DFT results

formula & symmetry & system & functional & remark & maximum site-projected spin moment [μB] & measured \\
\hline
4H-silicon carbide & - & neutral vacancy on the carbon sublattice (V_C) (site 1 of 2), 72-site supercell & r2SCAN & - & 0.113 & - \\
H4MnO2Cl2 & C2/m, No. 12 & - & PBEsol+U & not the ground state & 4.613 & - \\
ramsdellite MnO2 & Pnma & (100) surface, 18.1 Å film & HSEsol & not the ground state & 2.583 & - \\
NiO & R-3m & - & PBE & - & 1.324 & ordered moment 2 μB (rhombohedral, for Ni, neutron diffraction) \\
MgCoF4 & Cmmm & (010) surface, 6.6 Å film & PBEsol & - & 2.609 & - \\
AlSb & F-43m & neutral Sb vacancy, 32-atom cell & HSE06+D3(BJ) & - & 0.046 & - \\
CdSnF6 & R-3, No. 148 & neutral cadmium-on-tin antisite (Cd_Sn), 32-atom simulation cell, +1.2% equibiaxial strain parallel to (0001) & r2SCAN & - & 0.306 & - \\
CrGaO3 & R3c, No. 161 & - & MS2 & - & 2.845 & - \\
Heusler Co2FeSi & - & - & PBE & - & 2.781 & ordered moment 2.6 μB (L2_1 full Heusler, for Fe, 300 K, XMCD at L2) \\
GdH3O3 & P63/m & - & PBE & - & 6.792 & - \\
ScCu2InO4 & P-3m1, No. 164 & zinc dopant on an indium site (Zn_In), -1% biaxial strain in the (0001) plane, 1/4 doping & PBEsol & - & 0.097 & - \\
CrPt3Se8 & P2/m, No. 10 & free-standing 2D crystal, 2-layer-thick film & HSE06 & - & 3.118 & - \\
Mn2SSe & P3m1 & (11-20) surface, 4.0 Å film & vdW-DF2 & not the ground state & 4.693 & - \\
beta-silicon nitride & P6_3/m, No. 176 & neutral vacancy on the silicon sublattice (V_Si), 28-site supercell & r2SCAN & doubtful & 0.689 & - \\
wurtzite GaN & P63mc & Mn substituting for Ga, 1 in 18 & SCAN & - & 3.588 & - \\
MgCr2O4 & I41/amd & - & LAK & - & 2.832 & ordered moment 1.63 μB (for Cr, neutron powder diffraction) \\
Cs2KCrF6 & Fm-3m, No. 225 & - & HSE06 & - & 2.858 & - \\
TiAl3O6 & R3, No. 146 & - & PBE & - & 0.782 & - \\
copper chromium disulfide (CuCrS2) & R3m, No. 160 & (11-20) facet, d_slab = 6.9 Å & r2SCAN & - & 3.083 & - \\
rock-salt RbCl & Fm-3m & neutral Cl interstitial, 32-atom cell & PBEsol & - & 0.324 & - \\
hexagonal perovskite rubidium nickel chloride & - & - & optB88-vdW & not the ground state & 1.431 & ordered moment 1.3 μB (for Ni, at a low temperature, by neutron scattering) \\
Li4Nb3Mn3Te2O16 & Cm & - & r2SCAN & not the ground state & 4.103 & - \\
rutile chromium dioxide(001) & P4_2/mnm, No. 136 & d_slab = 7.3 Å & WC & - & 2.690 & - \\
Ti2ZrVO8 & C222 & - & r2SCAN & - & 0.768 & - \\